Task: estimate the PBEsol result for Pb7Se4Te3 (R3m).
Answer: V/N 30.5 Å³ per atom

Q: What does SevenNet-0 (machine-learned potential) give for RbNaZnO2 (C2/c)?
A: The V/N is 16.5 Å³ per atom.

Experimentally, SrZnO2 (Pnma) at ambient pressure has a volume of 13.90 Å³/atom (diffraction).
Q: What does HSE06 give for SrZnO2 (R-3m) (at 12 GPa)?
A: The V/N is 16.2 Å³ per atom.

Task: estimate the HSE06 result for Ti4CrC4 (I4/m).
Answer: V/N 11.0 Å³ per atom

Measurements on unstrained TmBi2O4Br (P4/mmm) find a volume of 16.95 Å³/atom (diffraction).
Q: What does r2SCAN give for TmBi2O4Br (P4/mmm) (-1.5% biaxial strain in the (001) plane)?
A: The V/N is 16.9 Å³ per atom.

Measurements on unstrained La2CuO4 (Cmce) find a volume of 13.63 Å³/atom (diffraction).
Q: What does r2SCAN give for T′-phase La2CuO4 (under biaxial strain of -1% in the (001) plane)?
A: The V/N is 14.2 Å³ per atom.

Task: estimate the r2SCAN+D4 result for Ba2SrCd2 (P-3m1).
Answer: V/N 42.0 Å³ per atom

Task: estimate the LDA result for ordered In0.5Ga0.5As0.5Sb0.5 (P3m1).
Answer: V/N 27.8 Å³ per atom

Q: What does MACE-MPA-0 (machine-learned potential) give for Ca2InSbO6 (C2/m) (+0.8% biaxial strain in the (100) plane)?
A: The V/N is 13.3 Å³ per atom.

Q: What does vdW-DF3-opt1 give for Hf2ZrCN2 (I4mm)?
A: The V/N is 11.9 Å³ per atom.

Q: What does HSE06 give for In7Sn3 (C2/m)?
A: The V/N is 27.0 Å³ per atom.

Task: estimate the PBEsol result for BSi2P (I-42d).
Answer: V/N 15.1 Å³ per atom

Q: What does HSE06 give for D022 NbAl3 (I4/mmm)?
A: The V/N is 15.7 Å³ per atom.

Q: What does HSEsol give for IrB (Cmcm)?
A: The V/N is 11.0 Å³ per atom.

Task: estimate the r2SCAN result for RuPt2 (I4/mmm).
Answer: V/N 15.0 Å³ per atom

Q: What does r2SCAN+D3(BJ)-ATM give for Na2HfF6 (P-62m)?
A: The V/N is 11.0 Å³ per atom.

Q: What does r2SCAN give for Cu2HgIn2S5 (Cm)?
A: The V/N is 22.1 Å³ per atom.

Task: estimate the PET-OMat-S (machine-learned potential) result for ordered Al0.6Ga0.4P0.2As0.8 (Imm2).
Answer: V/N 23.1 Å³ per atom

Task: estimate the PBEsol result for ordered Mg0.5Hg0.5Te (Pmn2_1) (under 2 GPa pressure).
Answer: V/N 32.4 Å³ per atom

Q: What does r2SCAN give for Zn7Se6Te (Imm2)?
A: The V/N is 23.5 Å³ per atom.

Q: What does PBEsol give for RbNa2SbSeS3 (Cm)?
A: The V/N is 27.8 Å³ per atom.

Task: estimate the HSE06 result for IrCu8 (I4/mmm).
Answer: V/N 12.2 Å³ per atom

Q: What does rigid-ion Morse (force field) give for Zn8SnGe3O16 (Cm) (remark: doubtful: the cell isn't fully relaxed)?
A: The V/N is 10.5 Å³ per atom.

Task: estimate the PET-OMat-S (machine-learned potential) result for Sc2CoIn (P4/mmm) (under biaxial strain of -0.5% in the (100) plane).
Answer: V/N 18.8 Å³ per atom